Simulation summary

YCo2Al3Si2O12 (space group I41/acd)
functional: r²SCAN+U
E_f: -2.97 eV/atom

cubic TiTaVO7 (space group P213, cubic)
functional: r²SCAN
K_0: 59 GPa

LiLaPd6B (space group F-43m)
functional: r²SCAN
G: 44 GPa
Young's modulus of elasticity: 119 GPa

monoclinic LiPr2SbO6 (space group P21/c, monoclinic)
functional: r²SCAN
G: 59 GPa
Young's modulus of elasticity: 149 GPa

CdSiP2 (space group P41212)
functional: r²SCAN+rVV10
E_f: -0.18 eV/atom
experiment: CdSiP2 (I-42d): formation enthalpy -108.8 kJ/mol

LiAl3SiB2O10 (space group Pc)
functional: HSE
computed energy band gap: 8.76 eV

trigonal LiPb4GdTh6Cl36 (space group P-3, trigonal)
functional: r²SCAN+rVV10
computed energy band gap: 3.12 eV

Pt4BeGe2Si (space group P21), (10-1) surface
functional: GGA-PBEsol
WF: 4.78 eV

orthorhombic MnFeB2 (space group Pmc21, orthorhombic)
functional: r²SCAN
net spin moment: 1.09 μB/atom
experiment: MnFeB2 (alloy, Pnma): saturation moment per atom 0.6816 μB (magnetometry)

monoclinic Ba2Y3Te6(1 3 1) slab (space group C2/m, monoclinic)
functional: r²SCAN+rVV10
surface energy γ: 0.46 J/m²

chalcopyrite CuGaSe2 (space group I-42d)
functional: DD-RSH-CAM with spin-orbit coupling
computed energy band gap: 1.79 eV
experiment: band gap 1.68 eV (chalcopyrite)

TlReTcO8 (space group P-1)
functional: HSE
computed smallest direct gap: 3.07 eV
computed energy gap including spin-orbit interaction: 2.92 eV